Simulation summary

LuAuGe (P6₃mc), +3% biaxial strain in the (0001) plane by PET-OMAD-S (machine-learned potential) => cell volume per atom 20.3 Å³/atom; vs experiment: unstrained LuAuGe (P63mc): volume 19.68 Å³/atom (diffraction)
ScGaN2 (P3m1) by MACE-MPA-0 (machine-learned potential) => cell volume per atom 13.1 Å³/atom
B1 CaTe, -1% biaxial strain in the (111) plane by TPSS => cell volume per atom 32.2 Å³/atom; vs experiment: unstrained CaTe (Fm-3m): volume 31.93 Å³/atom (diffraction)
Janus SnSSe, +3% biaxial strain in the (0001) plane by PBEsol+D3(BJ) => cell volume per atom 22.9 Å³/atom
Pb3GeO8 (Immm) by PET-OMAD-S (machine-learned potential) => cell volume per atom 13.0 Å³/atom
B2 CoAl (Pm-3m), +0.75% biaxial strain in the (111) plane by DFT (PBEsol) => cell volume per atom 11.4 Å³/atom
B2 LaMg (Pm-3m) by rSCAN => cell volume per atom 31.3 Å³/atom; vs experiment: volume 31.17 Å³/atom (diffraction)
B₂NP (Cm), -1.5% uniaxial strain along [010] by PBE+D3 => cell volume per atom 9.6 Å³/atom
hexagonal diamond Si (P63/mmc) by PET-OMat-S (machine-learned potential) => cell volume per atom 20.4 Å³/atom; vs experiment: Si (Fd-3m): volume 20.02 Å³/atom (300 K, diffraction)
NaCl-type RbI by r²SCAN+D4 => cell volume per atom 49.9 Å³/atom; vs experiment: volume 49.47 Å³/atom (diffraction)
L12 NbIr₃ by DFT (PBEsol) => cell volume per atom 14.6 Å³/atom; vs experiment: volume 14.72 Å³/atom (diffraction)
rock salt NaF (Fm-3m) by DFT (PBE) => cell volume per atom 13.0 Å³/atom; vs experiment: volume 12.49 Å³/atom (341 K, diffraction)